Computed values

Al₃CuNiPt in Amm2
functional: PET-OMat-S (machine-learned potential)
VRH shear modulus G: 50.54 GPa
isotropic Young's modulus in the Voigt–Reuss–Hill (VRH) scheme: 136.4 GPa
Poisson's ratio (Voigt–Reuss–Hill average): 0.350
longitudinal sound velocity vl (polycrystalline): 5.151 km/s
polycrystalline transverse sound velocity: 2.477 km/s
ΘD (elastic): 349.2 K

Mn2CoNi in Pmmm
functional: PET-OMat-S (machine-learned potential)
VRH shear modulus G: 116.5 GPa
isotropic Young's modulus in the Voigt–Reuss–Hill (VRH) scheme: 285.5 GPa

Cd₆S₄SeTe in R3
functional: Stillinger-Weber (force field)
VRH shear modulus G: 34.62 GPa
isotropic Young's modulus in the Voigt–Reuss–Hill (VRH) scheme: 86.19 GPa
second-order elastic constant C11: 104.5 GPa
second-order elastic constant C12: 34.42 GPa
second-order elastic constant C13: 30.09 GPa
second-order elastic constant C33: 108.7 GPa

O₆PbSrZr₂ in Pmm2
functional: MACE-MPA-0 (machine-learned potential)
VRH shear modulus G: 50.79 GPa
isotropic Young's modulus in the Voigt–Reuss–Hill (VRH) scheme: 134.5 GPa
Poisson's ratio (Voigt–Reuss–Hill average): 0.324
longitudinal sound velocity vl (polycrystalline): 5.554 km/s
polycrystalline transverse sound velocity: 2.835 km/s
ΘD (elastic): 382.9 K

C₂Mn₅ScSn₂ in I4/mmm
functional: MACE-MPA-0 (machine-learned potential)
VRH shear modulus G: 65.95 GPa
isotropic Young's modulus in the Voigt–Reuss–Hill (VRH) scheme: 161.1 GPa
second-order elastic constant C11: 216.2 GPa
second-order elastic constant C12: 47.34 GPa
second-order elastic constant C13: 32.17 GPa
second-order elastic constant C33: 212.9 GPa

S in P3₂21
functional: PET-OMat-S (machine-learned potential)
remark: doubtful: the cell is unstable against strain in DFT
VRH shear modulus G: 3.56 GPa
isotropic Young's modulus in the Voigt–Reuss–Hill (VRH) scheme: 8.82 GPa
second-order elastic constant C11: 2.75 GPa
second-order elastic constant C12: 0.06 GPa
second-order elastic constant C13: 0.19 GPa
second-order elastic constant C33: 82.91 GPa
measured: S (Fddd): Young's modulus 19.4 GPa; S (orthorhombic, Fddd): shear modulus 5.3 GPa (single crystal, 298 K, isotropic aggregate value)

Rh in Fm-3m
functional: MACE-MPA-0 (machine-learned potential)
VRH shear modulus G: 149.2 GPa
isotropic Young's modulus in the Voigt–Reuss–Hill (VRH) scheme: 383.6 GPa
second-order elastic constant C11: 441.1 GPa
second-order elastic constant C12: 225.9 GPa
second-order elastic constant C44: 185.8 GPa
measured: shear modulus 149 GPa, Young's modulus 386 GPa (fcc), C11 412.6 GPa (single crystal, 300 K), C12 194 GPa (fcc, 300 K), C44 184 GPa (single crystal)

ordered Sn₀.₅Si₀.₅O₂ in P-42₁m
functional: rigid-ion Morse (force field)
VRH shear modulus G: 121.9 GPa
isotropic Young's modulus in the Voigt–Reuss–Hill (VRH) scheme: 314.4 GPa
second-order elastic constant C11: 377.3 GPa
second-order elastic constant C12: 169.1 GPa
second-order elastic constant C13: 160.6 GPa
second-order elastic constant C33: 535.2 GPa

GeSSe in P3m1
functional: PET-MAD-S 1.6+D3(BJ) (machine-learned potential)
VRH shear modulus G: 19.75 GPa
isotropic Young's modulus in the Voigt–Reuss–Hill (VRH) scheme: 50.86 GPa
second-order elastic constant C11: 128.6 GPa
second-order elastic constant C12: 56.28 GPa
second-order elastic constant C13: 12.01 GPa
second-order elastic constant C33: 34.49 GPa

Mo₃N₄Zr in Cmmm
functional: PET-OMat-S (machine-learned potential)
VRH shear modulus G: 68.22 GPa
isotropic Young's modulus in the Voigt–Reuss–Hill (VRH) scheme: 189.8 GPa
Poisson's ratio (Voigt–Reuss–Hill average): 0.391
longitudinal sound velocity vl (polycrystalline): 6.671 km/s
polycrystalline transverse sound velocity: 2.824 km/s
ΘD (elastic): 433.3 K

ordered GaP₀.₆As₀.₄ in R3m
functional: PET-MAD-S 1.6 (machine-learned potential)
VRH shear modulus G: 45.53 GPa
isotropic Young's modulus in the Voigt–Reuss–Hill (VRH) scheme: 112.7 GPa
second-order elastic constant C11: 140.1 GPa
second-order elastic constant C12: 41.55 GPa
second-order elastic constant C13: 32.64 GPa
second-order elastic constant C33: 150.8 GPa

Ba₂O₆RuZr in P4/mmm
functional: MACE-MPA-0 (machine-learned potential)
VRH shear modulus G: 77.71 GPa
isotropic Young's modulus in the Voigt–Reuss–Hill (VRH) scheme: 200.3 GPa
second-order elastic constant C11: 262.7 GPa
second-order elastic constant C12: 100.3 GPa
second-order elastic constant C13: 104.4 GPa
second-order elastic constant C33: 282.7 GPa

ZnWO4 in F-43m, on the lattice of ZnTeO4
functional: MACE-MPA-0+D3(BJ) (machine-learned potential)
VRH shear modulus G: 9.95 GPa
isotropic Young's modulus in the Voigt–Reuss–Hill (VRH) scheme: 28.10 GPa
second-order elastic constant C11: 60.90 GPa
second-order elastic constant C12: 49.38 GPa
second-order elastic constant C44: 14.36 GPa
Poisson's ratio (Voigt–Reuss–Hill average): 0.412

Li₂O₆WZr in P4/m
functional: PBE+U
VRH shear modulus G: 81.79 GPa
isotropic Young's modulus in the Voigt–Reuss–Hill (VRH) scheme: 203.9 GPa
second-order elastic constant C11: 205.4 GPa
second-order elastic constant C12: 101.2 GPa
second-order elastic constant C13: 47.08 GPa

CuSn₂ in Fm-3m
functional: PBE
VRH shear modulus G: 14.91 GPa
isotropic Young's modulus in the Voigt–Reuss–Hill (VRH) scheme: 41.61 GPa
second-order elastic constant C11: 108.1 GPa
second-order elastic constant C12: 45.27 GPa
second-order elastic constant C44: 8.59 GPa
Poisson's ratio (Voigt–Reuss–Hill average): 0.395

α-GeSe in Pnma
functional: LDA
VRH shear modulus G: 24.91 GPa
isotropic Young's modulus in the Voigt–Reuss–Hill (VRH) scheme: 61.96 GPa
Poisson's ratio (Voigt–Reuss–Hill average): 0.243

AlBa₂O₆Ta in Fm-3m
functional: SevenNet-l3i5 (machine-learned potential)
VRH shear modulus G: 89.89 GPa
isotropic Young's modulus in the Voigt–Reuss–Hill (VRH) scheme: 227.9 GPa
Poisson's ratio (Voigt–Reuss–Hill average): 0.268
longitudinal sound velocity vl (polycrystalline): 6.211 km/s
polycrystalline transverse sound velocity: 3.497 km/s
ΘD (elastic): 491.7 K

ordered Ta₀.₅Nb₀.₅Ru in P4/mmm
functional: MACE-MPA-0 (machine-learned potential)
VRH shear modulus G: 65.39 GPa
isotropic Young's modulus in the Voigt–Reuss–Hill (VRH) scheme: 177.1 GPa
second-order elastic constant C11: 324.2 GPa
second-order elastic constant C12: 121.6 GPa
second-order elastic constant C13: 142.9 GPa
second-order elastic constant C33: 360.6 GPa

cubic perovskite CsI₃Pb
functional: SevenNet-0+D3(BJ) (machine-learned potential)
VRH shear modulus G: 5.39 GPa
isotropic Young's modulus in the Voigt–Reuss–Hill (VRH) scheme: 14.63 GPa
second-order elastic constant C11: 39.50 GPa
second-order elastic constant C12: 5.83 GPa
second-order elastic constant C44: 1.88 GPa
Poisson's ratio (Voigt–Reuss–Hill average): 0.357

CaB6 in Pm-3m
functional: PET-OMAD-S (machine-learned potential)
VRH shear modulus G: 73.48 GPa
isotropic Young's modulus in the Voigt–Reuss–Hill (VRH) scheme: 188.0 GPa
second-order elastic constant C11: 403.9 GPa
second-order elastic constant C12: 10.95 GPa
second-order elastic constant C44: 32.54 GPa
Poisson's ratio (Voigt–Reuss–Hill average): 0.279
measured: Young's modulus 451 GPa (298 K)

AlCu₂InO₄ in Imm2
functional: SevenNet-0+D3(BJ) (machine-learned potential)
VRH shear modulus G: 43.45 GPa
isotropic Young's modulus in the Voigt–Reuss–Hill (VRH) scheme: 118.7 GPa
Poisson's ratio (Voigt–Reuss–Hill average): 0.366
longitudinal sound velocity vl (polycrystalline): 5.967 km/s
polycrystalline transverse sound velocity: 2.742 km/s
ΘD (elastic): 402.2 K

Rh4SiAs in R-3m
functional: PET-OMat-S (machine-learned potential)
VRH shear modulus G: 64.10 GPa
isotropic Young's modulus in the Voigt–Reuss–Hill (VRH) scheme: 173.0 GPa
second-order elastic constant C11: 273.3 GPa
second-order elastic constant C12: 134.2 GPa
second-order elastic constant C13: 165.7 GPa
second-order elastic constant C33: 243.8 GPa

In2AuSb3 in Cc
functional: PET-OMat-S (machine-learned potential)
VRH shear modulus G: 3.85 GPa
isotropic Young's modulus in the Voigt–Reuss–Hill (VRH) scheme: 11.20 GPa
highest Γ-point phonon frequency of the simulation cell: 152.7 1/cm
total-energy difference E − E(ordered Imm2): -1.607 meV/atom
Poisson's ratio (Voigt–Reuss–Hill average): 0.453
longitudinal sound velocity vl (polycrystalline): 2.645 km/s

Cd3HgSTe3 in Ima2
functional: MACE-MPA-0 (machine-learned potential)
VRH shear modulus G: 13.23 GPa
isotropic Young's modulus in the Voigt–Reuss–Hill (VRH) scheme: 35.36 GPa
highest Γ-point phonon frequency of the simulation cell: 232.4 1/cm
total-energy difference E − E(ordered R3m): 0.882 meV/atom
Poisson's ratio (Voigt–Reuss–Hill average): 0.336
longitudinal sound velocity vl (polycrystalline): 3.030 km/s